Calculated properties

K2ThCu2S4 [C2/m] by CAM-B3LYP+SOC => theoretical minimum direct energy gap 4.810 eV; vs expt.: optical gap = 2.17 eV (at an unstated temperature, by optical spectroscopy)
SnBi4S7 [P-3m1] by revTPSS => theoretical minimum direct energy gap 0.691 eV
ordered Mg0.5Zn0.5O [I-42d] by DFT-LDA => theoretical minimum direct energy gap 1.984 eV; vs expt.: Mg0.5Zn0.5O (alloy, P63mc): band gap = 4.5 eV (film)
Na2GeSeTe [P21/m] by revM06 => theoretical minimum direct energy gap 2.981 eV
BaSrBiSbO6 [Cm] by HSE => theoretical minimum direct energy gap 3.936 eV
SrSnS2 [Cm] by HSE => theoretical minimum direct energy gap 0.856 eV
ordered Mg0.5Cd0.5Te [P-4m2], (001) in-plane biaxial strain of +1.2% by GW (G0W0@r2SCAN) => theoretical minimum direct energy gap 2.623 eV
LaLuO3 [P3m1], at 6 gigapascals by GGA-PBEsol => theoretical minimum direct energy gap 4.333 eV; vs expt.: LaLuO3 (Pnma): optical gap = 5.6 eV (at an unstated temperature, on a single crystal)
SrPbTi2SnO8 [Cm], on the lattice of SrCaTi2SnO8 by vdW-DF-cx => theoretical minimum direct energy gap 2.080 eV
ScKF4 [P4/mmm], using the ScAgF4 cell parameters by GGA-PBEsol => theoretical minimum direct energy gap 5.375 eV
Na4HgSb2 [R-3m] by DD-r2SCANH => theoretical minimum direct energy gap 1.780 eV
ordered CdS0.25Se0.25Te0.5 [P-42m], under +6.75% shear between [001] and [100] by HSE => theoretical minimum direct energy gap 1.207 eV, total energy per atom referenced to zero strain 9.506 meV/atom, shear stress 1.457 GPa
ordered Cd0.25Zn0.75S0.75Se0.25 [R3m] by DD-RSH-CAM => theoretical minimum direct energy gap 3.145 eV
ordered SnS1.5Se0.5 [P-1], (100)-plane biaxial strain: +1.6%, cell clamped out of plane by PBE0 => theoretical minimum direct energy gap 2.372 eV
Cd5S4Se [Cm], +4.5% uniaxial strain along [010] by TASK => theoretical minimum direct energy gap 2.279 eV
Cd3Zn3S2Se4 [P3m1], uniaxial strain ε = -1.6% along [1-100] by optB86b-vdW+U => theoretical minimum direct energy gap 0.731 eV